At the PBE level, Co2Cu (001) (space group P2/m, no. 10) (18.5 Å slab) shows a density of electronic states g(E) within roughly 0.2 eV on either side of the Fermi level of 1.071 states/eV per atom, a spin polarization near EF of -69.22 % and a largest local magnetic moment (spin contribution) of 1.777 μB.
According to r²SCAN+SOC, Al2CuIr (110) (space group Cmme, no. 67) (8.7 Å slab) has a work function φ of 4.78 eV.
In experiments on YTaO4 (P2/c), the optical gap is 5.1 eV (at an unstated temperature, from absorption and luminescence, on a powder). According to PBEsol, M'-type yttrium orthotantalate has a computed largest eigenvalue gap in the neighborhood of the Fermi level of 4.008 eV and a computed energy of the lowest unoccupied state relative to the highest occupied state of 4.008 eV.
At the LDA level, Cu2GaBSe4 (space group I-4) shows a computed minimum direct band gap of 1.004 eV.
According to PBEsol, Ge2LaScSi2 (space group P2, no. 3) (remark: doubtful: it includes the strain energy of another functional's geometry) has a mixing energy relative to LaGeSi and ScGeSi in the I-4m2 structure of 67.29 meV atom⁻¹.
At the PBEsol level, an iron dopant on a ruthenium site (next to 4 Ni, 6 Ru and 4 Ti) in NiRu5Ti4 (space group P4/mmm, no. 123) (20% Fe-doped) shows a lattice parameter a of 3.040 Å, a lattice parameter c of 14.62 Å, an average distance from the dopant site to its 14 nearest neighbors of 2.701 Å and a relative change in volume per atom of -1.655 %.
At the PBE level, a (010)-oriented film of N2NbTa (thickness: approx. 12 Å, indexing: ordered cell, substitution: P for outermost N) shows an average distance from each atom to its closest neighbor of 2.083 Å, a geometric thickness (center to center of the outermost atoms) of 11.42 Å and a distance from a substituent to the closest unsubstituted atom of the slab of 2.417 Å.
Experimentally, TlSe (I4/mcm) has a volume of 28.02 Å³/atom (diffraction). At the PBE level, tetragonal thallium monoselenide (space group I4/mcm, no. 140) shows a cell volume per atom of 30.5 Å³ per atom.
According to HSE06@PBE, the (110) surface of RbKCl2 (space group P4/mmm) (16.4 Å film) has a computed minimum direct band gap of 6.018 eV.
According to PET-OMAD-S (machine-learned potential), Ag4BiNa2NbTe8 (space group Amm2, no. 38) has an E_f of -0.12 eV/atom.
At the PBE level, HfO8Sn3 (010) (space group Cmmm, no. 65) (6.9 Å slab) shows an electron affinity χ of 5.93 eV.
At the PBE+rVV10L level, an atomically thin sheet of 1T-stannic selenide (space group P-3m1, no. 164) (1L) (remark: doubtful: it includes the strain energy of another functional's geometry) shows an E_f of -0.30 eV/atom.